elpasolite Cs2NaYBr6 (Fm-3m, no. 225) by MACE-MPA-0 (machine-learned potential) -> volume 38.2 Å3/atom [measured: volume 36.12 Å³/atom (diffraction)]
MgSnO2 (P2_1/m, no. 11) by r2SCAN0 -> calculated band gap 3.49 eV
CaF2-type CoSi2 by DFT (PBE) -> enthalpy of formation -0.38 eV/atom [measured: formation enthalpy -23.6 kcal/mol (CaF2 type, 298 K)]
hexagonal WN (P-6m2, no. 187), +1% biaxial strain in the (0001) plane by CHGNet 0.3.0 (machine-learned potential) -> strain energy 2.200 meV/atom, mean in-plane stress σ∥ (positive = tensile) 3.619 GPa
ZrO2 (P42/nmc) by mBJ (remark: doubtful) -> mh* (harmonic average over directions) 1.512 m₀
Al4S3Se3 (P2/m, no. 10), +0.75% uniaxial strain along [100] by PBE+D3(BJ) -> calculated minimum vertical band gap 0.625 eV
NaBaZrBiO6 (F-43m), -1.2% biaxial strain in the (001) plane by DFT (PBE) -> volume 14.5 Å3/atom
Ge5Si3 (P3m1, no. 156) by DFT-LDA (remark: without LO-TO splitting) -> maximum zone-center phonon frequency (no LO-TO splitting) 485 cm-1
pyrochlore La2Ti2O7 (Fd-3m, no. 227) by r2SCAN0 -> calculated band gap 5.41 eV [measured: La2Ti2O7 (monoclinic perovskite, P21): band gap 3.8 eV]
Co5ZnO8 (F-43m, no. 216) by r2SCAN meta-GGA -> magnetization M 0.21 μB per atom
Sb2TaMoO8 (I-4, no. 82) by DFT (PBE) (remark: doubtful) -> magnetization M 0.08 μB per atom
Hf2ZrS2Se4, 2D slab, +0.75% uniaxial strain in its plane, at right angles to a shortest lattice vector by r2SCAN meta-GGA -> mh* (harmonic average over directions) 0.230 m₀, strain energy 0.526 meV/atom, uniaxial membrane stress (negative in compression) 0.546 N/m
WMoO6 (Pmm2, no. 25), -2.4% biaxial strain in the (001) plane by DFT (PBEsol) (remark: doubtful: the gap is so narrow that the bands may be crossed or inverted) -> calculated minimum vertical band gap 0.830 eV
Hg2As3I (C2/c) by DFT (PBE) -> cell length a 8.518 Å, b 9.661 Å, c-axis lattice parameter 8.382 Å, density 7.307 g/cm^3, average nearest-neighbor distance ⟨dNN⟩ 2.658 Å, conventional-cell β 97.24 degrees
Co2NiCu (Imm2), +3.6% shear strain between [100] and [010] by r2SCAN meta-GGA -> magnetization M 1.06 μB per atom
HfTi3N4 (Pm-3m, no. 221) by WC -> volume 10.0 Å3/atom